r2SCAN+rVV10 gives Na3Dy5Cl18 [P3] (remark: 4f levels left out) a calculated min. direct gap of 4.77 eV.
r2SCAN gives Ba<sub>2</sub>Pa<sub>2</sub>O<sub>7</sub> [Fd-3m] a calculated min. direct gap of 1.38 eV.
HSE06+D3 predicts that SrGa<sub>2</sub>Se<sub>4</sub> [Cccm] has a calculated min. direct gap of 2.88 eV, a mass density of 5.06 g cm⁻³ and a decomposition energy ΔE<sub>d</sub> (compound minus competing phases) of 7 meV atom⁻¹.
r2SCAN gives UO<sub>3</sub> [Pm-3m] a calculated min. direct gap of 2.01 eV. Experimentally, UO3 (P21) has a band gap of 2.17 eV (experimental value quoted from Idriss).
r2SCAN predicts that KNaPtH<sub>6</sub> [F-43m] has a calculated min. direct gap of 4.56 eV.
HSE06 predicts that SrSnN2 [R-3m] has a calculated min. direct gap of 2.16 eV.
HSE06 gives AcN [Fm-3m] a calculated min. direct gap of 0.51 eV.
HSE06 gives PbVO<sub>3</sub>Cl [Pnma] a calculated min. direct gap of 3.31 eV. Experiment gives it a band gap of 2.25 eV (powder, diffuse reflectance).
HSE06 gives Cs<sub>2</sub>Ag<sub>2</sub>ZrTe<sub>4</sub> [C222] a calculated min. direct gap of 2.32 eV.
r2SCAN gives ZrTiO4 [I-4m2] a calculated min. direct gap of 2.93 eV. Experimentally, ZrTiO4 (alloy, Pbcn) has a band gap of 3.65 eV (diffuse reflectance at room temperature).
r2SCAN predicts that rock-salt LaN [Fm-3m] has a calculated min. direct gap of 0.20 eV.
r2SCAN predicts that ZnBeS<sub>2</sub> [P3m1] has a calculated min. direct gap of 3.68 eV.
PBE0 predicts that SnWO4 [P213] has a calculated min. direct gap of 5.70 eV and a mass density of 5.63 g cm⁻³. As measured, it has a band gap of 2.6 eV (β, cubic).
HSE06 gives PbMgGe2Cl14 [P-31c] a calculated min. direct gap of 2.95 eV.
HSE06 gives kyawthuite (BiSbO<sub>4</sub>) [C2/c] a calculated min. direct gap of 4.30 eV.
r2SCAN+rVV10 gives corundum (Al<sub>2</sub>O<sub>3</sub>) a calculated min. direct gap of 7.19 eV. Experiment gives it a band gap of 8.8 eV (α, 300 K).
r2SCANh predicts that Ag3NbTe4 [P-43m] has a calculated min. direct gap of 2.09 eV and a mass density of 5.77 g cm⁻³.
HSE06 gives HfSeS [F-43m] a calculated min. direct gap of 0.99 eV.
HSE06 gives Sr<sub>3</sub>SnS [Pnma] a calculated min. direct gap of 1.16 eV.
r2SCAN gives RaSrO<sub>2</sub> [P4/nmm] a calculated min. direct gap of 2.87 eV.
HSE06 predicts that RbLiZnO2 [C2/c] has a calculated min. direct gap of 4.08 eV.
HSE06+D3 gives CdBr2 [R-3m] a calculated min. direct gap of 4.09 eV and a mass density of 5.37 g cm⁻³. When CdBr2 (hexagonal) is measured, the density is 5.19 g/cm³ (298 K).
HSE06 gives CrUO5(SO4) [P21/c] a calculated min. direct gap of 3.76 eV.
r2SCAN+rVV10 gives Ce<sub>2</sub>N<sub>3</sub>H [P3m1] (no spin) a calculated min. direct gap of 1.26 eV.